Calculated properties

CaB2H8 (P42/m, No. 84) | r²SCAN | calculated widest gap in the density of states around EF: 5.704 eV | calculated energy gap between occupied and unoccupied states: 5.704 eV
Ga3P2As (R3), Sb substituting for As (site 1 of 2), 1 in 4 | DD-RSH-CAM | calculated widest gap in the density of states around EF: 1.653 eV | calculated energy gap between occupied and unoccupied states: 1.653 eV
GST124 (R3m, No. 160) | CAM-B3LYP | calculated widest gap in the density of states around EF: 2.490 eV | calculated energy gap between occupied and unoccupied states: 2.490 eV
ordered GaP0.8Sb0.2 (Cm, No. 8), neutral antimony-on-gallium antisite (SbGa) (site 4 of 5), 30-atom simulation cell | HSE06 | calculated widest gap in the density of states around EF: 0.808 eV | calculated energy gap between occupied and unoccupied states: 0.808 eV
CdZn3O4 (P21), As substituting for O (site 1 of 4), 1 in 16 | DSH (remark: doubtful) | calculated widest gap in the density of states around EF: 1.433 eV; vs experimental value: CdZn3O4 (alloy, P63mc): band gap 2.46 eV (film, near-band-edge luminescence)
CdBiS2Cl (C2/m, No. 12), iodine substituting for chlorine (ICl), site fraction 1/6 | GW (G0W0 from r2SCAN) | calculated widest gap in the density of states around EF: 2.738 eV | calculated energy gap between occupied and unoccupied states: 2.738 eV
Pb6SnSSe6 (Cm), neutral Se vacancy (site 2 of 6), 42-atom cell | HSEsol | calculated widest gap in the density of states around EF: 0.446 eV | calculated energy gap between occupied and unoccupied states: 0.446 eV
orthorhombic cadmium orthostannate | DD-RSH-CAM | calculated widest gap in the density of states around EF: 3.065 eV | calculated energy gap between occupied and unoccupied states: 3.065 eV
CdI2-type hafnium disulphide, rhodium substituting for hafnium (RhHf), site fraction 1/9 | rVV10 | calculated widest gap in the density of states around EF: 1.064 eV | calculated energy gap between occupied and unoccupied states: 0.000 eV; vs experimental value: undoped HfS2 (P-3m1): band gap 1.96 eV (indirect)
Ba2ThAg2Se5 (C2/m, No. 12), strontium substituting for barium (SrBa), site fraction 1/6 | r²SCAN | calculated widest gap in the density of states around EF: 1.407 eV | calculated energy gap between occupied and unoccupied states: 1.407 eV
Cd4HgS2Se3 (Cm), neutral Se interstitial, 30-atom cell | r²SCAN | calculated widest gap in the density of states around EF: 0.840 eV | calculated energy gap between occupied and unoccupied states: 0.840 eV
K2TiS3 (C2/c), neutral S vacancy (6-fold site), 24-atom cell | HSE06 | calculated widest gap in the density of states around EF: 1.933 eV | calculated energy gap between occupied and unoccupied states: 0.960 eV
wurtzite-derived Mg2PN3 | SCAN | calculated widest gap in the density of states around EF: 4.302 eV | calculated energy gap between occupied and unoccupied states: 4.302 eV; vs experimental value: optical gap 5.0 eV (at an unstated temperature, by diffuse reflectance spectroscopy)
Ca4O3F2 (C2/m), N substituting for O (6-fold site), 1 in 9 | mTASK (remark: doubtful) | calculated widest gap in the density of states around EF: 2.885 eV
Hf2Pt2S3Se5, neutral sulfur-on-platinum antisite (SPt) in a sheet, 36-atom simulation cell | HSE06 | calculated widest gap in the density of states around EF: 1.393 eV | calculated energy gap between occupied and unoccupied states: 1.393 eV
RbK2Bi (Fm-3m) | evGW0@r2SCAN | calculated widest gap in the density of states around EF: 0.886 eV | calculated energy gap between occupied and unoccupied states: 0.886 eV